Computed values

Ag2FBr (#129) by PBE+D3 -> average volume per atom 20.2 Å3/atom
HgBr (I4/mmm) by PBEsol+D3(BJ) (remark: doubtful: it relaxed to a cell whose proportions differ from the given one's by over 8%) -> average volume per atom 25.0 Å3/atom [observed: volume 30.00 Å³/atom (diffraction)]
HoTb2Ni7B2 (#194) by PBE -> average volume per atom 13.3 Å3/atom
PbZnS2 (#166) by PBEsol -> average volume per atom 20.8 Å3/atom
GaAlB2N4 (Cm), +1.5% uniaxial strain along [001] by MACE-MPA-0 (machine-learned potential) -> average volume per atom 8.5 Å3/atom
ScIrAs (P-62m) by PET-MAD-S 1.6 (machine-learned potential) -> average volume per atom 16.4 Å3/atom
SrSiN2 (#129) by PBE -> average volume per atom 12.9 Å3/atom [observed: SrSiN2 (P21/c): volume 13.81 Å³/atom (diffraction)]
IrNi7Ge2Si6 (#6), under biaxial strain of +3% in the (001) plane by PBE -> average volume per atom 13.3 Å3/atom
RbCuSe (F-43m) by PBE -> average volume per atom 30.1 Å3/atom
ordered Ge0.1Si0.9 (#82) by LDA -> average volume per atom 19.8 Å3/atom
Hf2Si2PI (P4mm), +2% uniaxial strain along [001] by SevenNet-0 (machine-learned potential) (remark: doubtful: it relaxed to a cell whose proportions differ from the given one's by over 8%) -> average volume per atom 21.0 Å3/atom
ordered As2Se0.5S0.5 (#156) by rev-vdW-DF2 -> average volume per atom 21.5 Å3/atom